compound	space group	case	method	total magnetic moment per atom [μB per atom]	experiment
rhombohedral Au3 Be3 Hg1 Mn1	R3	-	DFT (PBE)	0.0	-
monoclinic Cu6 Li1 O12 V5	C2	-	PBE+U	0.3	-
cubic Fe1 Ni1	Pm$\bar{3}$m	keeping the FePd lattice	SCAN	2.1	unstrained Fe0.5Ni0.5 (alloy, Fm-3m): saturation moment per atom 1.69 μB (experimental value quoted from Swartzendruber et al.)
spinel ZnCr$_{2}$Se$_{4}$	-	-	DFT (PBEsol)	0.9	saturation moment per atom 0.8571 μB (spinel, 2 K, magnetisation)